Computed values

Compound  Space group  System  Functional  Remark  Average volume per atom [A^3/atom]  measured
WTiO4  Pmn21  under an applied pressure of 8 GPa  vdW-DF-cx  -  10.4  -
cassiterite (tin(IV) oxide)  -  -  r²SCAN  -  12.1  volume = 11.92 Å³/atom (diffraction)
LuVHg  I4mm  -  GGA-PBEsol  not the ground state  20.4  -
2H-carborundum  P63mc  (0001) biaxial strain, ε = +2%  EDIP (force field)  -  10.7  unstrained SiC (P63mc): volume = 10.34 Å³/atom (diffraction)
VSnS2Se2  P3m1  (0001) biaxial strain, ε = -1.6%  PBE+D3(BJ)  -  20.7  -
Zn6S5Se  P3m1  +1.5% biaxial strain in the (0001) plane  GGA-PBEsol  -  20.1  -
TiTaNbN3  Imm2  -  r²SCAN  -  10.3  -
RuNi  R-3m  (0001) biaxial strain, ε = +1%  LAK  -  12.9  -
ordered HfSi0.75Ge0.25  P2/m  -  PET-OMAD-S (machine-learned potential)  -  17.5  -
geikielite (magnesium titanium trioxide)  R-3  -  GGA-PBE  -  10.7  volume = 10.25 Å³/atom (diffraction)
LiCoF4  P21/c  -2% uniaxial strain parallel to [100]  GGA-PBE  not the ground state  11.2  unstrained LiCoF4 (P21/c): volume = 10.61 Å³/atom (diffraction)
SnNbMoSe6  P3m1  under an applied pressure of 2 GPa  vdW-DF-cx  -  21.8  -
ordered PbS0.5Se0.5  R-3m  under an applied pressure of 0.5 GPa  GGA-PBEsol  -  26.8  -
KNi2In9  P6/mmm  (11-20) biaxial strain, ε = -2%  GGA-PBEsol  -  23.0  unstrained KNi2In9 (P6/mmm): volume = 23.64 Å³/atom (293 K, diffraction)
Nb4Pd3P8  P-4m2  -  GGA-PBE  -  15.4  -
Ba2SrSn3O9  P4/mmm  -3% biaxial strain in the (001) plane  GGA-PBEsol  -  13.3  -
Fe2Ni  Fd-3m  -  MACE-MPA-0 (machine-learned potential)  -  11.8  -
YScAlN3  Imm2  under an applied pressure of 4 GPa  MACE-MPA-0+D3(BJ) (machine-learned potential)  -  11.2  -
Zr2Mo3C3Sn2  P3m1  under an applied pressure of 3 GPa  PET-OMAD-S (machine-learned potential)  -  17.3  -
ScCrBC  Pmmn  -  GGA-PBE  -  10.9  -
TiSi  Cmmm  +2% biaxial strain in the (001) plane  LDA  -  14.1  -
Ca2OF2  Cmmm  under an applied pressure of 1.5 GPa  PBE+D3  -  14.4  -
BiSbTe3  Cm  under an applied pressure of 3 GPa  PBE+D3(BJ)  -  29.5  -
CuNiSeTe  R3m  -  GGA-PBEsol  -  17.1  -